DFT results

Calculations on the calcium lead bismuth oxide Ca2PbBiO6 in R3, No. 146 (-1.5% biaxial (10-10) strain at constant perpendicular cell length) with r²SCAN yield a DOS within ~0.2 eV of EF of 0.185 states/eV per atom, a total energy per atom referenced to zero strain of 6.115 meV atom⁻¹ and a mean in-plane normal stress in the tension-positive convention of -4.167 GPa.
Calculations on Y2ScInN4 in C2 with GW (G₀W₀@HSE06) yield a calculated bandgap energy of 1.85 eV.
Calculations on BiSbW in I4/mmm, No. 139 with r2SCAN+rVV10 yield an enthalpy of formation of 0.24 eV/atom.
With LDA, we obtain for the Rh-Fe compound RhFe7 in Fm-3m, No. 225 (cell parameters taken from RhNi7) a magnetization M of 0.00 μB per atom.
Calculations on the magnesium scandium oxide Mg2Sc2O5 in P63/mmc, No. 194 with SCAN yield an average volume per atom of 12.2 Å³/atom.
With r²SCAN, we obtain for the Ir-Co compound Ir3Co2 in Cmmm, No. 65 (remark: doubtful) a bulk modulus K of 297 GPa.
Calculations on the Rh-Co-Ni-Ga compound RhCo3Ni2Ga6 in I4/mmm, No. 139 (biaxially strained by -1.5% in the (110) plane) with PBEsol+DMFT yield a largest screened d-shell local moment in the paramagnetic phase of 0.349 μ_B, a largest equal-time local magnetic moment of any d shell of 1.409 μ_B and a quasiparticle mass renormalisation of 1.504.
With PBEsol, we obtain for beta-Ga2Se3 in Cc an average volume per atom of 24.3 Å³/atom. Experiment gives it a volume of 24.56 Å³/atom (diffraction).
Calculations on the indium tantalum niobium oxide In2TaNbO8 in P2, No. 3 (biaxially strained by -2.4% in the (010) plane) with PET-MAD-S 1.6 (machine-learned potential) yield an average volume per atom of 11.8 Å³/atom.
Calculations on Ag5F4Br in I4/m with PBEsol yield an average volume per atom of 15.7 Å³/atom.
Calculations on Fe5B2 in Cmmm with PBEsol yield a polycrystalline shear modulus in the Voigt-Reuss-Hill approximation of 136.6 GPa, a VRH Young's modulus of 344.1 GPa, a νH of 0.259, a longitudinal sound speed in the polycrystalline material of 7.377 km s⁻¹, a polycrystalline shear wave velocity of 4.206 km s⁻¹ and a Debye temperature ΘD from the average sound velocity of 663.2 K.
Calculations on Al4As7GaIn3Sb in Pm, No. 6 (biaxially strained by +2.4% in the (100) plane) with PET-OMat-S (machine-learned potential) yield a total energy per atom referenced to zero strain of 8.888 meV atom⁻¹ and a mean in-plane normal stress in the tension-positive convention of 2.209 GPa.
With r²SCAN, we obtain for N2SSeSr5 in Cm, No. 8 a CBM effective mass of 0.30 m_0.
Calculations on 15R-CSi (+0.8% [1-100] uniaxial strain) with HSE06 yield a calculated lowest direct band-gap energy E_dir of 4.270 eV. Measurements on unstrained CSi (cubic, F-43m) find a smallest direct gap of 6.0 eV (300 K).
Calculations on Ti2FePd9 in P4/mmm (+4.5% shear strain between [001] and [100]) with CHGNet 0.3.0 (machine-learned potential) yield a total energy per atom referenced to zero strain of 4.559 meV atom⁻¹ and a shear component of the stress tensor of 2.219 GPa.
With PBEsol, we obtain for Mg2STe6Zn5 in Cm, No. 8 a CBM effective mass of 0.13 m_0.
Calculations on C12F8N4S2 in C2/m, No. 12 with HSE06+D3(BJ) yield a calculated lowest direct band-gap energy E_dir of 1.474 eV and an orientationally averaged effective hole mass (harmonic average) of 1.496 m_0.
Calculations on Al2PAs in Pmn21 (+2.4% uniaxial strain along [010], other dimensions held) with HSE06 yield a CBM effective mass of 0.31 m_0.
Calculations on 9R perovskite BaO3Si with BLYP yield an average volume per atom of 12.7 Å³/atom.
With PBEsol, we obtain for TaCu in P4/mmm a spectral reflectance at 589 nm of 49.59 %, an index of refraction at 589 nm of 2.597, an imaginary part of the refractive index at 589 nm of 2.769, an index of refraction at 193 nm of 1.587 and an imaginary part of the refractive index at 193 nm of 2.011.
Calculations on delafossite AgInO2 in R-3m, No. 166 (shear strain of +2.25% between the [1-100] and [11-20] directions) with SCAN+rVV10 (remark: doubtful) yield an orientationally averaged effective hole mass (harmonic average) of 0.959 m_0.
With PBEsol, we obtain for the Fe-Co-In compound FeCo4In5 in P4/mmm, No. 123 (+1.6% [110] uniaxial strain) a magnetization M of 0.35 μB per atom.
With MACE-MPA-0 (machine-learned potential), we obtain for WCrIr6 in P4/mmm an enthalpy of formation of -0.27 eV/atom.
With r²SCAN, we obtain for Hg2InLiS2Se2 in P-4, No. 81 (biaxially strained by +2% in the (001) plane) an εzz (z normal to the (001) plane) of -2.838 %.
Calculations on the palladium lead antimonide Pd6PbSb in C2/m, No. 12 (P4/mmm ordered phase) with r²SCAN yield a cell parameter a of 8.123 angstrom, a unit-cell parameter b of 8.120 angstrom, a c-axis lattice parameter of 4.030 angstrom, a density of 12.09 g/cc and an average nearest-neighbor distance of 2.840 angstrom.
With WC, we obtain for the Co-Ni-Al compound CoNi2Al3 in P4/mmm, No. 123 a DOS within ~0.2 eV of EF of 0.484 states/eV per atom.
With vdW-DF, we obtain for the copper indium sulfide CuIn2S4 in P63mc, No. 186 an average volume per atom of 24.6 Å³/atom.
With r²SCAN, we obtain for CdSn3O4 in I4mm (remark: doubtful: it includes the strain energy of another functional's geometry) an enthalpy of formation of -1.26 eV/atom.
With HSE06, we obtain for the bismuth thallium fluoride BiTlF6 in Fm-3m, No. 225 a calculated bandgap energy of 3.42 eV.
Calculations on AgPbI3 in Cmcm with r²SCAN yield a CBM effective mass of 0.42 m_0.
Calculations on ilmenite-type CaO3Sn with HSE06 yield a calculated lowest direct band-gap energy E_dir of 5.113 eV.
Calculations on Ba6SnO8 in Fm-3m with rigid-ion Morse (force field) yield a longitudinal sound speed in the polycrystalline material of 4.226 km s⁻¹, a polycrystalline shear wave velocity of 2.397 km s⁻¹ and a Debye temperature ΘD from the average sound velocity of 288.0 K.